Computed values

| Formula | Symmetry | Theory | Remark | Result | observed |
|---|---|---|---|---|---|
| hexagonal KNbO2 | P63/mmc | HSE06 | - | theoretical lowest direct bandgap 2.27 eV; theoretical band gap including spin-orbit coupling 1.83 eV | - |
| beta-Si3N4 | P63/m | r2SCAN | - | theoretical lowest direct bandgap 5.21 eV | Si3N4 (Fd-3m): band gap 4.85 eV (powder, soft X-ray emission and absorption) |
| chalcopyrite ZnGeAs2 | - | HSE06 | - | theoretical lowest direct bandgap 1.04 eV | band gap 1.16 eV (thermal gap, extrapolated to 0 K, conductivity) |
| rhombohedral KDyS2 | R-3m | HSE06 | 4f levels left out | theoretical lowest direct bandgap 4.01 eV | - |
| tetragonal HgCdI4 | I-4 | r2SCAN | - | theoretical lowest direct bandgap 2.22 eV | - |
| Zr3SiO8 | I-42m | HSE06 | - | theoretical lowest direct bandgap 5.86 eV | - |
| orthorhombic Sr2CuNb5O10 | Pma2 | HSE06 | - | theoretical lowest direct bandgap 2.17 eV | - |
| rhombohedral Pb2TeI2 | R-3m | HSE06 | - | theoretical lowest direct bandgap 2.00 eV | - |